Computed values

Cu2VS4 [P-42m], +0.8% biaxial strain in the (001) plane / HSE06+D3(BJ) (remark: without LO-TO splitting) / highest zone-center phonon frequency: 482 cm⁻¹
WC-type SeZr / HSE06 hybrid DFT / volume: 20 Å³ per atom
ordered Sc0.5Al0.5N [Pmc21, no. 26], +1.5% uniaxial strain along [010] / DD-r2SCANH / calculated band gap: 3.0 eV
Lu5In [P4/mmm] / HSE06 hybrid DFT / formation energy: -0.2 eV per atom
Ca3Se2Te [P-3m1, no. 164], at 3 GPa / r2SCAN meta-GGA / lowest optical phonon at the zone centre (negative if imaginary): 91.29 cm⁻¹ / mean lattice thermal conductivity at 300 K: 9.753 W/(m K) / lattice thermal conductivity across the c axis at 300 K: 9.582 W/(m K) / lattice thermal conductivity along the c axis at 300 K: 10.09 W/(m K) / mean lattice thermal conductivity at 300 K with a single isotope of each element: 10.33 W/(m K)
CuNiTe [F-43m, no. 216], at 5 GPa / HSE06 hybrid DFT / calculated band gap: 0.0 eV
KCO2H [Cmcm, no. 63] / DFT (PBEsol) / lowest optical phonon at the zone centre (negative if imaginary): 65.47 cm⁻¹ / mean electronic relative permittivity: 2.275 / long-wavelength refractive index (mean over directions): 1.508
Gd3OSc [Pm-3m, no. 221], at 6 GPa / HSE06 hybrid DFT (remark: not the ground state) / calculated band gap: 0.0 eV
CGe3Sn6 [R3m, no. 160] / r2SCAN meta-GGA / density of states within about 0.2 eV of the Fermi level: 0.130 states/eV per atom
Sn3Si7 [I-4m2] / MS1 / calculated band gap: 0.0 eV
Ca2Pd2Ag [C2/m] / r2SCAN meta-GGA / density of states within about 0.4 eV of the Fermi level: 0.319 states/eV per atom / highest zone-centre vibration of the computed cell: 215.7 cm⁻¹
1T-stannic selenide / HSE06+D3(BJ) / calculated band gap: 1.3 eV [lab value: band gap 1.0 eV (n-type)]
TiAu4 [I4/mmm] / PET-OMAD-S (machine-learned potential) / lowest optical phonon at the zone centre (negative if imaginary): -37.54 cm⁻¹
Zn5Se3Te2 [C2/m] / HSEsol / calculated band gap: 0.0 eV
barium calcium tungsten oxide (Ba2CaWO6) [C2/m, no. 12], -2% uniaxial strain along [001] / DFT-LDA / calculated smallest direct gap: 2.849 eV [lab value: unstrained Ba2CaWO6 (I4/m): band gap 3.6 eV (powder, diffuse reflectance)]
AgH2K [C2/m, no. 12] / DFT (PBEsol) (remark: without LO-TO splitting) / highest zone-center phonon frequency: 1211 cm⁻¹
Al4Cu3Rh [P4/mmm, no. 123] / r2SCAN+rVV10 / density of states within about 0.2 eV of the Fermi level: 0.308 states/eV per atom
MgYAu2 [P63/mmc] / PET-MAD-S 1.6 (machine-learned potential) / formation energy: -0.8 eV per atom
LiBeAs [P63mc] / r2SCAN meta-GGA / mean electron effective mass: 0.40 electron masses
IO6PbSc [P312, no. 149] / MS1 / volume: 15 Å³ per atom
AlAuCaIn [Cmc21, no. 36] / rev-vdW-DF2 (remark: doubtful: it includes the strain energy of another functional's geometry) / formation energy: -0.6 eV per atom
I4Na2Sr [C2/m, no. 12] / DFT (PBEsol) / lowest optical phonon at the zone centre (negative if imaginary): 28.30 cm⁻¹ / mean electronic relative permittivity: 3.455 / long-wavelength refractive index (mean over directions): 1.859
ordered WSi0.5Ge0.5 [Pmmm, no. 47] / r2SCAN meta-GGA / volume: 15 Å³ per atom
Be4CdS2Se3 [Imm2, no. 44], -1.5% uniaxial strain along [010] / DFT (PBEsol) / energy relative to the unstrained cell: 1.498 meV/atom / uniaxial stress, positive in tension: -1.838 GPa
As2InP2Sb3 [Cm, no. 8], on the lattice of InGa3P2As2 / PET-OMAD-S (machine-learned potential) (remark: without LO-TO splitting) / highest zone-center phonon frequency: 261 cm⁻¹
VSiC2 [R3m], on the lattice of MoSiC2 / r2SCAN+SOC / density of states within about 0.2 eV of the Fermi level: 0.544 states/eV per atom / mean Fermi velocity: 2.346 10⁵ m/s
NiRuTiW [Pmmm, no. 47] / DFT (PBEsol) / volume: 14 Å³ per atom
ordered Li0.5K0.5AlS2 [I-4, no. 82] / vdW-DF-cx / mean electron effective mass: 0.37 electron masses
AgF6K [R-3m, no. 166], at 6 GPa / r2SCAN meta-GGA / calculated band gap: 1.7 eV
Pd5VZn [P4/mmm, no. 123] / DFT-LDA / formation energy: -0.3 eV per atom
B1 magnesium selenide / MS-PBEl / volume: 21 Å³ per atom
beta-Ti3Au [Pm-3n] / MS2 / density of states within about 0.2 eV of the Fermi level: 0.935 states/eV per atom